Computed values

Q: What does DFT-PBEsol give for the (001) surface plane of cubic Bi1 Pt1 Se1 [P213] (6.4 Å thick)?
A: The E_vac − E_VBM is 4.53 eV.

Task: estimate the PET-OMAD-S (machine-learned potential) result for tetragonal Mg2 Pd1 Sn2 [I41/amd].
Answer: lowest zone-center optical phonon frequency (negative if imaginary) 52.58 1/cm

Task: estimate the HISS result for the (101) surface of RhSn2 [I4/mcm] (8.5 Å film) (remark: doubtful: it includes the strain energy of another functional's geometry).
Answer: surface energy per unit area 0.92 J m⁻²

Q: What does DFT-PBEsol give for the (100) surface of ScPtPdZn [I-4m2] (4.1 Å film)?
A: The mean density of states in a window of roughly ±0.2 eV centred on E_F is 0.465 states/eV per atom.

Q: What does HISS give for the (10-10) surface plane of MAX-phase Mo2GaC (7.9 Å thick)?
A: The calculated E_g is 0.00 eV.
As measured, bulk Mo2GaC (P63/mmc) has a band gap of 0 eV (a metal, no gap).

Task: estimate the r2SCAN+D3(BJ) result for a neutral Se vacancy defect (site 3 of 3) in trigonal ordered GaTe0.5Se0.5 [P3m1] (36-atom simulation cell).
Answer: average outward displacement of the defect's nearest neighbors -0.280 Å and largest host-atom relaxation distance 0.283 Å

Task: estimate the r2SCAN+SOC result for a neutral Ta vacancy defect (next to 8 Mo) in tetragonal Mo1 Ta1 [P4mm] (24-atom simulation cell).
Answer: mean density of states in a window of roughly ±0.4 eV centred on E_F 0.809 states/eV per atom

Task: estimate the vdW-DF3-opt1 result for tetragonal Ag2 Mo1 Pd5 [I4/mmm].
Answer: mean density of states in a window of roughly ±0.4 eV centred on E_F 0.758 states/eV per atom